Simulation summary

Within ωB97M-V//ωB97X-D3(BJ), the gas-phase dissociative ionization e⁻ + Mn(OH)2 → Mn(OH) + OH⁺ + 2 e⁻ (remark: not checked against measurements) is found to have a thermochemical reaction threshold ΔE(0 K) of 17.37 eV.
Within DFT (LDA), Ca-doped polar orthorhombic HfO2 (Pca2₁) with Ca on 3.12% of cation sites and charge-compensating vacancies on 1.56% of O sites ((001) film, -3% epitaxial strain, one Hf31CaO63 SQS supercell) (remark: not checked against measurements) is found to have a lattice constant a of 5.030 Å, a b-axis lattice constant of 4.831 Å and a c-axis lattice constant of 5.129 Å.
Within ωB97X-D3(BJ), the first-order saddle point on the gas-phase potential energy surface for MoO2Cl2 + C6H5OH → MoO2(OC6H5)Cl + HCl (singlet path; second reactant: a molecular model of a phenolic hydroxyl; surface modeled: an oxidised carbon mask, or a resist) is found to have a H-Cl distance (forming bond) of 1.47 Å and a Mayer bond order of the incipient H···Cl bond of 0.61.
A C atom (bonded to H and 2 O) of intact adsorbed HCOOH on clean Cu(111) (adsorbate coverage of 1.14 per nm²) was studied in r²SCAN on r²SCAN+rVV10 geometries, where its atoms-in-molecules (AIM) charge on C in the ground state equals 1.62 e, its Bader charge of C with the core hole (hole charge included) equals 0.38 e and its Bader electron gain ΔN of the adsorbate in response to core ionization (overestimates the transferred charge) equals 0.95.
Within hybrid DFT (HSE06), a near-interface Ge dangling bond with two Si and one Ge back-bonds at SiO2 on strain-relaxed Si0.5Ge0.5(001) (0.9 Å deep in Si0.5Ge0.5, measured from interface 1) (remark: one site in one model; one charge is only metastable; this method failed its lab check on Si and SiC) is found to have an E(+1/0) − E_V, with E_V of Si0.5Ge0.5 of -0.40 eV, an E_c − E(+1/0), Si0.5Ge0.5 of 1.33 eV, a trap energy E_T − E_V for the +1/0 transition, with respect to the a-SiO2 valence band of 3.87 eV and a conduction band minimum of amorphous SiO2 minus the (+1/0) charge transition level of 3.60 eV.
gaseous AsFBr2 (name: dibromofluoroarsine) was studied in ωB97X-D3(BJ), where its d(As–F) equals 1.733 Å, its distance from the arsenic centre to a ligand bromine atom equals 2.308 Å, its Br–As–Br valence angle equals 100 deg and its Br–As–F angle equals 97 deg.
Within r²SCAN ΔSCF on HSE06 geometries, an O atom (bonded to 3 Hf at 1.94 to 2.21 Å; 3.2 Å from the defect's centre; 1.9 Å into the amorphous HfO2 from the interface) at an O vacancy with 2 N in place of 2 O beside it (charge +2; 0.8 Å into the amorphous InGaZn4O7 from the interface) in a stack of amorphous InGaZn4O7 capped with amorphous HfO2 (remark: atoms' shifts narrowly missed their lab check; one small model of the interface; includes a wider rearrangement of the stack; atoms move off their sites) is found to have an O 1s core-level shift (CLS) referenced to the same atom in the defect-free cell of 0.85 eV.
an isolated Cu adatom on a 1T-PtSe2 monolayer was studied in rev-vdW-DF2 (remark: the same calculation in r2SCAN+rVV10 missed its lab check on barriers), where its adatom migration barrier for hopping in the most favourable direction equals 0.131 eV.
Within harmonic transition-state theory on r²SCAN+rVV10//rev-vdW-DF2, the reaction Mo((CH3)3CN)2(N(CH3)2)2* → Mo((CH3)3CN)2(CH3NCH2)(N(CH3)2)* + H* on Mo(110) precovered with 9.1 NH per nm² (1.75 nm² surface supercell) (remark: the same calculation in rev-vdW-DF2 missed its lab check on clean surfaces' barriers; the layer rearranges into a higher form than its reference, and a lower one may exist; may be too fast, as any rise to the separated fragments isn't counted) is found to have a log10(s_r) at 300 °C, with s_r the reactive sticking coefficient without blocking by the layer of -5.3.
Within r²SCAN+rVV10, MoO2Cl2 adsorbed on a full inhibitor layer of hexafluoroacetylacetone (enol) (bound by Hhfac → C5HO2F6* + ½ H2; 2.8 per nm²) on TiN (100), bare (1.78 nm² surface unit cell) (remark: its electronic state is in doubt) is found to have a shortest distance from the molecule's O to an inhibitor's H of 2.19 Å, a precursor Mo height above the top non-hydrogen atom of the undisturbed layer of 1.3 Å and a Bader charge of the adsorbate of -0.07 e.
The reaction O-H* + RuO4 → O-RuO3(OH)* on amorphous SiO2 with 4.1 OH per 100 Å² of surface (1.45 nm² surface unit cell) was studied in HSE06-D3(BJ)//r²SCAN+rVV10 (remark: r2SCAN+rVV10 missed its lab check on barriers; one patch of a glass that a learned potential made; the slab has a lower form), where its E_a from the adsorbed state equals 1.50 eV and its apparent barrier (transition state vs. separated reactants) equals 0.81 eV.
Within DD-PBE0 on r²SCAN geometries, a single interstitial Mo atom in a-Si2N2O (net charge +2, Fermi energy at midgap, cell average over ground-state sites) (remark: not checked against measurements; a learned potential made the glass; the guest binds to a flaw of the glass in some cells) is found to have an E_sol (ref. free Mo atom) of -1.47 eV.
Within LAK on r²SCAN geometries, an In atom (neighbours O at 2.02, 2.11, 2.17, 2.17 and 2.39 Å; nearest metal In at 3.14 Å; 4.36 Å from the defect) at an O vacancy holding one H (charge 0; as H on metal; the missing O was bonded to 3 In and 1 Zn; nearest metals Ga at 1.7 Å, In at 1.8 Å, In at 2.3 Å, Zn at 2.9 Å and In at 3.6 Å) in amorphous In-Ga-Zn oxide (In:Ga:Zn = 2:1:1) (remark: a learned potential made the glass; this form is never the stable one in HSE06) is found to have a s-channel spin population in the atom's projector augmented-wave sphere of 0.004 electrons, a p-orbital spin population in the atom's PAW sphere of 0.001 electrons and a l = 2 spin population in the atom's PAW augmentation sphere of 0.000 electrons.
an O vacancy in amorphous In-Zn oxide (In:Zn = 1:2) (156-atom sample no. 3) was studied in DD-PBE0 (remark: a learned potential made the glass; not checked against measurements), where its thermodynamic (+2/0) level measured downwards from the conduction band minimum, with the site optimized separately for each charge state equals 0.00 eV.
Ir2 supported on H-capped Si(110), with a single H atom per top-layer Si atom (lowest-energy structure found, surface reactions included) was studied in r²SCAN+rVV10 (remark: it reacts with the surface, and a lower structure may well be missing), where its shortest Ir-Ir distance in the cluster equals 2.91 Å, its d_min to surface H equals 1.56 Å, its total Hirshfeld spin moment of the cluster equals 0.0 Bohr magnetons and its adhesion energy relative to the free cluster frozen in its supported geometry (positive = bound) equals 10.42 eV.
an isolated slab with 16 metal-atom layers built from bulk P21/c ZrO2 in the (110) orientation (nothing adsorbed on either face) was studied in r²SCAN+rVV10 (remark: not checked against measurements), where its average bond length of 2-fold coordinated surface O equals 1.99 Å, its average Bader charge of surface O_2c equals -1.25 e, its average bond length of 3-fold coordinated surface O equals 2.12 Å and its average Bader charge of surface O_3c equals -1.32 e.
Within ωB97M-V/SMD//B3LYP-D4, the intermediate in the aqueous cleavage of the Ti-N bond of Ti(NH2)3-NHTi(NH2)3 (a cluster model of a nitrogen-rich nitride of Ti) by F⁻ (3 further explicit waters, etchant at 1 mol/L, a path on which the metal first binds the new group; at this point: with the bond whole and a new group other than water on the metal) is found to have a Wiberg bond order (WBO) of the titanium–nitrogen bond to the leaving group of 0.45, a central Ti atomic charge (IAO) of 1.33 e and an IAO charge on the leaving N of -0.96 e.
Within B2GP-PLYP-D3(BJ)//ωB97X-D3(BJ), the gas-phase dissociative electron attachment e⁻ + GaH2(NEt2) → GaH2⁻ + NEt2 (remark: not checked against measurements) is found to have a thermochemical reaction threshold ΔE(0 K) of 2.41 eV.
Within r²SCAN-D4//ωB97X-D3(BJ), the gas-phase dissociative ionization e⁻ + IrCp(chd) → Ir(chd)⁺ + Cp + 2 e⁻ (chd: 1,3-cyclohexadiene) (remark: not checked against measurements) is found to have a thermochemical reaction threshold ΔE(0 K) of 11.38 eV.
Within PBE0-D3(BJ)//ωB97X-D3(BJ), gaseous Re(OH)2⁺ (triplet, cation of: dihydroxorhenium) (remark: the singlet is spin-contaminated, so the true gap is probably about twice this; a ground state's spin is unsure) is found to have a ΔE(triplet → singlet) excluding zero-point energy of 0.23 eV.
Within PBE0-D3(BJ)/SMD//B3LYP-D4, Al–O hydrolysis (cluster: Al(OH)2(H2O)-OAl(OH)2(H2O), model for: Al2O3, reagent and solvent: water) (hydrolysis in pure water, 3 additional explicit water molecules) (remark: this method missed its lab check; the metal has fewer neighbors than in many solids, so may react far more easily than its film; the metal may hold too few waters; ωB97M-V's barriers on metals are below measured ones; forms with a further bridge, which can be much lower, were left out) is found to have an overall free-energy barrier ΔG‡ (25 °C, largest climb from the reactants or any earlier minimum) of 30.9 kJ mol⁻¹ and a log10 of the Eyring rate constant per bond (s⁻¹) in pure water at 25 °C of 7.4.
An O atom (bonded to 1 Ga and 3 Zn; 2.78 Å from the defect) at an O vacancy holding one H (charge -1; as H on metal; the missing O was bonded to 3 In and 1 Ga; nearest metals Ga at 1.5 Å, Zn at 1.9 Å, Ga at 2.2 Å, Zn at 3.2 Å and Ga at 3.3 Å) in InGaZnO4 in the amorphous phase was studied in DFT (r2SCAN) (remark: not checked against measurements; a learned potential made the glass; metals trap two of the electrons, and in HSE06 such forms are almost never as stable as charge +1; without the cell's charged background, about 0.2 eV higher per unit of positive charge; with the core hole its sign may differ), where its O 1s XPS binding energy shift (initial-state approximation) referenced to the mean of all O sites in the defect-free film equals 0.00 eV and its O 1s binding energy shift in the initial-state approximation, relative to the same atom without the defect equals -0.45 eV.
Within DFT (r2SCAN), an O atom (bonded to 3 In; 3.91 Å from the defect) at interstitial H (charge +1; as a hydroxyl; nearest metals In at 2.5 Å, In at 2.5 Å, In at 2.6 Å, In at 2.7 Å and In at 2.8 Å) in In2O3 in the amorphous phase (remark: not checked against measurements; a learned potential made the glass; without the cell's charged background, about 0.2 eV higher per unit of positive charge; with the core hole its sign may differ) is found to have an O 1s XPS binding energy shift (initial-state approximation) referenced to the mean of all O sites in the defect-free film of -0.59 eV and an O 1s binding energy shift in the initial-state approximation, relative to the same atom without the defect of 0.11 eV.
A Si atom (in H7NSi3; bonded to 2 H and N, and to 2 W of the surface; Si-N 1.83 Å, Si-surface W 2.51 to 2.70 Å) of reacted trisilylamine (split into H8NSi3 (on W) and H (on W)) on clean W(110) (adsorbate coverage of 0.88 per nm²) was studied in RPBE ΔSCF on r²SCAN+rVV10 geometries (remark: its lab check passed, but had no case like this; other products may be lower), where its Si 2p3/2 core-electron binding energy (CEBE) from E_F on a scale anchored to one measured line equals 100.12 eV.
Within ωB97X-D3(BJ), gaseous GaMe(tBu)⁺ (singlet, cation of: (tert-butyl)(methyl)gallium) is found to have a zero-point energy of 4.289 eV.
A vacant Si lattice site in 3C-silicon carbide (defect charge +2, concentration 1e20 cm⁻³, carrier-phonon scattering not included) was studied in HSE06 (partly with r²SCAN force constants) + T-matrix and Boltzmann transport (remark: the same calculation in r2SCAN missed its lab check on dopants that give free carriers; the defect's scattering is probably a little low; may not be converged in the phonon mesh; the change in the bonds probably reaches beyond the atoms calculated; rough, as its electronic state depends on the k-points; a lower structure may have been missed; this charge state may not be the stable one), where its 300 K lattice thermal conductivity with phonon MFPs boundary-limited to 20 nm equals 26.9 W m⁻¹ K⁻¹, its 300 K lattice thermal conductivity with phonon MFPs boundary-limited to 100 nm equals 51.7 W m⁻¹ K⁻¹ and its 300 K lattice thermal conductivity with phonon MFPs boundary-limited to 1000 nm equals 82.1 W m⁻¹ K⁻¹.
Within DFT (r2SCAN), an In atom (bonded to 6 O; 3.35 Å from the defect) at interstitial H (charge -1; as H on metal; nearest metals In at 1.8 Å, In at 1.9 Å, Ga at 3.1 Å, Ga at 3.3 Å and In at 3.3 Å) in amorphous oxide with a metal composition of In:Ga:Zn = 10:1:1 (remark: not checked against measurements; a learned potential made the glass; usually not the lowest form at this charge; includes a lasting rearrangement of the glass; without the cell's charged background, about 0.2 eV higher per unit of positive charge; with the core hole its sign may differ) is found to have an In 1s XPS binding energy shift (initial-state approximation) referenced to the mean of all In sites in the defect-free film of 0.36 eV and an In 1s binding energy shift in the initial-state approximation, relative to the same atom without the defect of -0.30 eV.
The reaction MgBr* + F* + SiBr4(g) → MgBr2* + SiFBr3(g) at a top Mg atom (originally bonded to 5 F) on MgF2(110) (surface unit cell of 1.58 nm²) was studied in RPBE//r²SCAN+rVV10 (remark: not checked against measurements; a state may be metastable), where its reaction energy of the ligand's uptake equals 0.17 eV.
Within DFT (r2SCAN), ordered Mg0.5Zn0.5Ag [Fm-3m, #225] is found to have an a of 6.4217 Å. In experiments on it, a = 6.452 Å (diffraction).
the gas-phase ligand exchange ScCp3 + Al(CH3)3 → Sc(CH3)Cp2 + Al(CH3)2Cp was studied in r²SCAN-D4//ωB97X-D3(BJ) (remark: not checked against measurements), where its H(TS) − ΣH(isolated starting reactants) at 298 K for step 1 of 2 on the singlet path equals -6.1 kJ mol⁻¹.
Within DFT (r2SCAN), Ga-doped monoclinic Hf0.75Zr0.25O2 (P21/c) with Ga on 6.25% of cation sites and charge-compensating vacancies on 1.56% of O sites (zero pressure, one Hf23Zr7Ga2O63 SQS) is found to have a mean static k value at fixed strain of 18.0, a lowest principal low-frequency permittivity at constant strain, electronic plus ionic of 15.3, an intermediate principal component of the static permittivity tensor (clamped) of 18.6 and a largest principal static dielectric constant at fixed strain of 20.3.
Within r²SCAN with spin–orbit coupling, Ba2Pd [Pnma, #62] (r2SCAN-optimized geometry with lattice parameters b < a < c) is found to have a ballistic conductance per unit area across the (001) plane of 0.138 ×10¹⁵ S/m², a ballistic conductance per unit area across the (100) plane of 0.249 ×10¹⁵ S/m², a ballistic conductance per unit area across the (010) plane of 0.234 ×10¹⁵ S/m², a ballistic conductance per unit area across the (110) plane of 0.252 ×10¹⁵ S/m², a ballistic conductance per unit area across the (101) plane of 0.224 ×10¹⁵ S/m² and a ballistic conductance per unit area across the (011) plane of 0.218 ×10¹⁵ S/m².